DFT (r2SCAN) predicts that WN2 [Fd-3m] (+4.5% uniaxial strain along [001]) has a mean atomic volume of 25.9 Å^3/atom. When unstrained WN2 (R-3m) is measured, the volume is 13.18 Å³/atom (diffraction).
DFT (r2SCAN) predicts that orthorhombic Ta2WSi6 [C222, No. 21] has a calculated band gap of 0.00 eV.
DFT (PBE) gives orthorhombic W2GeSi3 [Cmmm, No. 65] (-1% uniaxial strain parallel to [100]) a DOS near E_F (about ±0.4 eV) of 0.169 states/eV per atom.
DFT (PBEsol) predicts that a free-standing 2D crystal of Sb2SeTe2 has an average in-plane Young's modulus of the sheet of 64.62 N/m.